compound & system & method & remark & maximum zone-center phonon frequency (no LO-TO splitting) [cm⁻¹] & experimental value \\
\hline
tetragonal hafnium oxide & P = 7.5 GPa & DFT (r2SCAN) & without LO-TO splitting & 707 & HfO2 (P21/c) at ambient pressure: highest zone-centre phonon 773 cm⁻¹ (Raman scattering) \\